Computed values

1. Pd2PtSn (P4/mmm): vdW-DF2 (remark: without LO-TO splitting) highest Γ-point phonon frequency 150 cm⁻¹
2. barium nickelate (BaNiO₃) (P6₃mc), uniaxial strain ∥ [11̄00]: +2.4%: GGA-PBEsol (remark: without LO-TO splitting) highest Γ-point phonon frequency 638 cm⁻¹
3. RbLa₂TlSe₄ (P6̄m2): PET-MAD-S 1.6 (machine-learned potential) (remark: without LO-TO splitting) highest Γ-point phonon frequency 180 cm⁻¹
4. Cs₂YbCl₄ (I4/mmm): HSE06 hybrid DFT (remark: without LO-TO splitting) highest Γ-point phonon frequency 228 cm⁻¹
5. InGa₅B₂Sb₈ (R3m): GGA-PBEsol (remark: without LO-TO splitting) highest Γ-point phonon frequency 545 cm⁻¹
6. ScZrRuIr (F4̄3m): PET-OMat-S (machine-learned potential) (remark: without LO-TO splitting) highest Γ-point phonon frequency 253 cm⁻¹
7. Ga₂SbP (I4̄2d): SevenNet-l3i5 (machine-learned potential) (remark: without LO-TO splitting) highest Γ-point phonon frequency 308 cm⁻¹
8. LaYTa₂O₈ (C2): MACE-MPA-0 (machine-learned potential) (remark: without LO-TO splitting) highest Γ-point phonon frequency 774 cm⁻¹
9. MgHg₆Se₅Te₂ (R3m), under biaxial strain of -0.8% in the (0001) plane: r2SCAN meta-GGA (remark: without LO-TO splitting) highest Γ-point phonon frequency 307 cm⁻¹
10. MgYAuAg (F-43m): PET-OMAD-S (machine-learned potential) (remark: without LO-TO splitting) highest Γ-point phonon frequency 214 cm⁻¹
11. silver tetrachloroaurate (AgAuCl₄) (C2/c): r2SCAN+D3(BJ) (remark: without LO-TO splitting) highest Γ-point phonon frequency 349 cm⁻¹
12. nickel disulfide (NiS₂) (P3̄m1): HSE06+D3(BJ) (remark: without LO-TO splitting) highest Γ-point phonon frequency 404 cm⁻¹; vs experiment: NiS2 (Pa-3): highest zone-centre phonon 490 cm⁻¹ (Raman)